Calculated properties

Crystal & Symmetry & System & Method & V/N [A^3/atom] & experiment \\
\hline
rock-salt ScN & Fm-3m & +1.5% uniaxial strain along [001] & PBEsol & 11.3 & unstrained ScN (Fm-3m): volume = 10.94 Å³/atom (diffraction) \\
GaScO3 & Cm & - & r2SCAN & 11.2 & - \\
InTlNP & R3m & at 1.5 GPa & PET-MAD-S 1.6 (machine-learned potential) & 20.8 & - \\
beta-V2Mn2O7 & - & +3% uniaxial strain along [100] & PBE & 12.8 & unstrained V2Mn2O7 (C2/m): volume = 12.85 Å³/atom (diffraction) \\
Cu2Ag2PF & P4mm & at 10 GPa & SevenNet-l3i5 (machine-learned potential) & 13.4 & - \\
SnTi2Pb3O9 & Cm & +1.5% biaxial strain in the (001) plane & MACE-MPA-0 (machine-learned potential) & 15.0 & - \\
Ti3PbO4H6 & Fm-3m & at 12 GPa & PBEsol & 8.5 & - \\
SnCdO3 & C2/m & -2% biaxial strain in the (001) plane & MACE-MPA-0 (machine-learned potential) & 14.2 & - \\
In2Ti4SiO & P-3m1 & - & PBEsol & 16.1 & - \\
NiHg & Pm-3m & - & PBE & 15.8 & NiHg (P4/mmm): volume = 13.98 Å³/atom (diffraction) \\
VTa3C4 & P21/m & +1% biaxial strain in the (001) plane & PBEsol & 10.6 & - \\
NbTaAlYO8 & P2 & +2% uniaxial strain along [010] & PBEsol & 11.5 & - \\
Mo & Fm-3m & - & PBE & 16.2 & Mo (Im-3m): volume = 15.57 Å³/atom (diffraction) \\
ReSeTe & Pm & - & optB88-vdW & 24.0 & - \\
millerite (NiS) & R3m & -2% biaxial strain in the (0001) plane & PET-MAD-S 1.6 (machine-learned potential) & 13.3 & unstrained NiS (R3m): volume = 14.02 Å³/atom (diffraction) \\
Bi4NiPd2Sr2 & I4/mmm & - & PBE & 26.6 & - \\